Computed values

| formula | symmetry | case | experiment | functional | remark | result |
|---|---|---|---|---|---|---|
| TaTi3N | Pm-3m, no. 221 | point defect V_{Ta}^{0}, 40 atoms per supercell | - | r²SCAN | - | density of states within about 0.4 eV of the Fermi level 0.672 states/eV per atom |
| TiNb4TaC6 | P1 | S substituting for C (next to 3 Nb, 1 Ta and 2 Ti), 1 in 18 | - | r²SCAN | - | density of states within about 0.4 eV of the Fermi level 0.325 states/eV per atom |
| SnGe4 | Cm | In substituting for Sn (site 1 of 2), 1 in 6 | - | r2SCAN+D3(BJ) | - | density of states within about 0.4 eV of the Fermi level 0.133 states/eV per atom |
| Fe2Sr2LiN3 | C2/c, no. 15 | point defect Co_{Fe}, 1 out of 8 | - | HSE | - | calculated widest gap near the Fermi level 1.675 eV; calculated gap between filled and empty levels 1.675 eV; net spin moment of the cell 1 μB; largest spin moment on one atom 3.010 μB |
| ordered Hf0.6Ti0.4S2 | C2/m, no. 12 | - | - | PET-MAD-S 1.6+D3(BJ) (machine-learned potential) | - | volume 21.0 Å³/atom |
| NbCaSr2O6 | P2_1/c, no. 14 | - | - | r2SCAN+D3(BJ)-ATM | - | density of states within about 0.4 eV of the Fermi level 0.970 states/eV per atom |
| ScNaS2 | R-3m, no. 166 | - | a = 3.751 Å (powder diffraction) | r²SCAN | - | lattice constant a 3.760 Å; lattice constant c 19.69 Å |
| Al5CuCo2Ru2 | P4/mmm, no. 123 | - | - | MACE-MPA-0 (machine-learned potential) | - | volume 12.8 Å³/atom |
| CaRuO4 | I41 | neutral O interstitial, 24-atom cell | - | GGA-PBEsol | - | net spin moment of the cell 0.013 μB; largest spin moment on one atom 0.731 μB |
| PdFe3Ti4 | P4/mmm, no. 123 | point defect Ru_{Fe} (site 1 of 3), 1 out of 12 | - | GGA-PBEsol | - | substitution energy -0.56 eV |
| FeTa | Pm-3m, no. 221 | (110) facet, t_film = 10.7 Å | - | HSE | - | calculated band gap 0.00 eV |
| Ag2Pd | I4/mmm, no. 139 | - | - | EAM (force field) | - | volume 16.2 Å³/atom |
| Ir3Ca5O12 | P-62m, no. 189 | point defect Se_{O} (4-fold site), 1 out of 24 | - | GGA-PBEsol | - | substitution energy 2.95 eV |
| Rb2PtTe2 | C2/m | Fe substituting for Pt, 1 in 7 | - | r²SCAN | - | lattice constant a 9.123 Å; lattice constant b 10.76 Å; lattice constant c 4.015 Å |
| Pt2HfMgSb2 | I-42d, no. 122 | - | - | PET-MAD-S 1.6 (machine-learned potential) | - | bulk modulus 110 GPa |
| Pt4HfSe10 | P-3m1, no. 164 | point defect V_{Pt}^{0} (site 1 of 2), 45 atoms per supercell | - | r2SCAN+D3(BJ)-ATM | - | density of states within about 0.4 eV of the Fermi level 0.187 states/eV per atom |
| MoTiSr2O6 | P4/mmm, no. 123 | - | - | SevenNet-0 (machine-learned potential) | - | volume 12.9 Å³/atom |
| SrS3 | Aea2, no. 41 | (010) facet, t_film = 16.1 Å | - | HSE | - | ionization energy 5.57 eV |
| Co2NbMg | Fm-3m, no. 225 | (110) facet, t_film = 8.4 Å | - | HSE | - | net magnetic moment 0.44 μB/atom |
| K3NaZn2Sn2 | Pm | neutral H interstitial, 32-atom cell | - | r²SCAN | - | largest shift of a host atom 0.312 Å |
| SrGa4O7 | C2/c | Sn substituting for Ga (site 1 of 2), 1 in 8 | - | OFR2 | doubtful: it includes the strain energy of another functional's geometry | substitution energy 2.33 eV |
| Al2Ga8Zn | P4/mmm, no. 123 | - | - | r2SCAN+SOC | - | density of states within about 0.4 eV of the Fermi level 0.354 states/eV per atom |
| Mg2SiTe4 | I-42m, no. 121 | point defect As_{Te}, 1 out of 20 | - | HSE | - | substitution energy 1.29 eV |
| SiBi3O7 | P6_3, no. 173 | point defect V_{O}^{0} (3-fold site), 44 atoms per supercell | - | DFT-LDA | - | density of states within about 0.4 eV of the Fermi level 0.372 states/eV per atom |
| PtRh2Fe | P4/mmm, no. 123 | - | - | HISS | - | density of states within about 0.4 eV of the Fermi level 0.432 states/eV per atom; spin polarisation near the Fermi level 18.63 %; largest spin moment on one atom 3.766 μB |
| ordered Sn0.25Si0.75O2 | P3, no. 143 | - | - | r²SCAN | doubtful | hole mass (harmonic mean over directions) 2.406 m_e |
| GaAl4B3N8 | Cm | neutral N interstitial, 48-atom cell | - | rev-vdW-DF2 | - | net spin moment of the cell 1 μB; largest spin moment on one atom 0.270 μB |
| HfSTe | Pm, no. 6 | nanosheet, 1L nanosheet | - | rev-vdW-DF2 | doubtful: the cells may differ in a second way, such as a distortion that only some of them made, so their differences needn't come from the stated change | calculated band gap 0.00 eV |
| CdThNAs | R-3m, no. 166 | point defect V_{As}^{0}, 32 atoms per supercell | - | DSH | doubtful | calculated widest gap near the Fermi level 0.433 eV; net spin moment of the cell 0.500 μB; largest spin moment on one atom 0.044 μB |
| ordered W0.75Mo0.25S0.75Te1.25 | P1, no. 1 | point defect Sb_{S} (site 3 of 3), 1 out of 6 | - | HSE | doubtful: it includes the strain energy of another functional's geometry | substitution energy 2.13 eV |
| CuAu2Pd5 | Pbam, no. 55 | point defect V_{Pd}^{0} (site 1 of 3), 32 atoms per supercell | - | r²SCAN | - | mean outward shift of the defect site's first shell of neighbours -0.034 Å; largest shift of a host atom 0.073 Å |
| GaIn8Pt3 | Pm-3m, no. 221 | (111) facet, t_film = 7.4 Å | - | MACE-MPA-0 (machine-learned potential) | - | surface energy 0.56 J/m2 |